First-principles data

Calculations on InCoLi₂O₄ in C2/m with HSE06 yield a formation energy of -1.69 eV per atom. With r²SCAN+D4 with independent particles and HSE06's gap, at 589 nm, we obtain for Lu₃TeS₂Br₃ in P2₁/m (gap: HSE06, wavelength: 589, thickness: 500) a refractive index n at 589 nm (below the direct band gap) of 2.36 and a double refraction at 589 nm (if that is longer than the direct-gap wavelength) of 0.266. Calculations on Ni₈MnMgLa₂ in I-42d with r²SCAN yield a crystallographic density D_x of 7.83 g/cm^3, a decomposition energy ΔE_d (compound minus competing phases) of 39 meV/atom, a crystal binding energy relative to isolated atoms of 4.39 eV per atom and an electronic density of states at the Fermi level N(E_F) of 0.71 per eV per atom. With r²SCAN, we obtain for PtCr₆W in Pm-3 a crystallographic density D_x of 10.35 g/cm^3, a decomposition energy ΔE_d (compound minus competing phases) of 309 meV/atom, a crystal binding energy relative to isolated atoms of 4.13 eV per atom and an electronic density of states at the Fermi level N(E_F) of 0.47 per eV per atom. With r²SCAN, we obtain for InLiF₄ in Pbcn a cell volume per atom of 11.5 Å³/atom. Experiment gives InLiF4 (Pbcn) a volume of 11.54 Å³/atom (diffraction). Calculations on Al₃Ca₂O₆ in I-43m with r²SCAN yield a theoretical energy gap of 1.43 eV. Calculations on Ga₄B₉N₉S₄ in R-3m with r²SCAN+rVV10 yield a crystallographic density D_x of 3.00 g/cm^3, a decomposition energy ΔE_d (compound minus competing phases) of 18 meV/atom and a crystal binding energy relative to isolated atoms of 5.98 eV per atom. Calculations on BiK₂Cl₆ in P2₁/c with r²SCAN yield a formation energy of -1.53 eV per atom. Calculations on TaCu₂PN₄ in I-4 with r²SCAN+rVV10 yield a theoretical energy gap of 1.15 eV. With r²SCAN, we obtain for zincochromite (Cr₂ZnO₄) a magnetic moment per atom of 0.00 Bohr magnetons per atom. Calculations on NbFeSb in F-43m with PBE yield a theoretical min. direct gap of 1.16 eV. Calculations on K₂CsAs₇ in P2₁ with r²SCAN yield a crystallographic density D_x of 3.45 g/cm^3 and a crystal binding energy relative to isolated atoms of 2.69 eV per atom. With r²SCAN, we obtain for Tc₂SrBaO₆ in Fm-3m a formation energy of -2.41 eV per atom. With r²SCAN+rVV10, we obtain for EuOHBr in R3m a maximum magnetic moment on an individual atom of 6.72 μB, a magnetization of 1.07 T and a lowest energy among non-FM spin configurations, referenced to FM of 4 meV per magnetic atom. Calculations on Ni₆BP₂ in P-62m with r²SCAN yield a theoretical energy gap of 0.00 eV. Calculations on LiCr2F6 in P42nm with r²SCAN+U yield a crystallographic density D_x of 3.66 g/cm^3 and a decomposition energy ΔE_d (compound minus competing phases) of 14 meV/atom.